1. orthorhombic Os3Ta8B6 in Cmmm: GGA-PBE volume per atom 12.7 Å3/atom
2. rhombohedral BiCaBa2O6 in R-3: GGA-PBE magnetization M 0.10 Bohr magnetons per atom
3. monoclinic CrFe3O6 in Cm: r²SCAN calculated Eg (direct) 1.07 eV
4. orthorhombic ZnLi2O2 in Pna21: r²SCAN volume per atom 9.3 Å3/atom
5. rhombohedral SnSe in R3m: r2SCAN+rVV10 volume per atom 27.0 Å3/atom [measured: SnSe (Fm-3m): volume 27.27 Å³/atom (diffraction)]
6. Mn2As2O5 in C2: r2SCAN+U heat of formation -1.63 eV atom⁻¹
7. KBiTc2O6 in R3: r2SCAN+rVV10 maximum magnetic moment on an individual atom 1.53 μ_B, net magnetization 0.00 T, magnetic energy difference ΔE = E_other − EFM (lowest-energy other order) -232 meV per magnetic atom
8. trigonal Mo2AlRbO8 in P-3: r²SCAN bulk modulus 17 GPa
9. 2H delafossite AlAuO2: r²SCAN ε∞ (r2SCAN) 7.64
10. β-BiAgSe2: HSE volume per atom 24.9 Å3/atom [measured: volume 24.77 Å³/atom (diffraction)]
11. monoclinic IrNiSr2O6 in C2/m: r²SCAN volume per atom 12.1 Å3/atom
12. tetragonal MoNbLiO6 in P-421m: an optimally tuned hybrid (PBE-based) tuned amount of Fock exchange in the short range 20.3 %, spread of the Wannier function used for tuning 1.16 Å²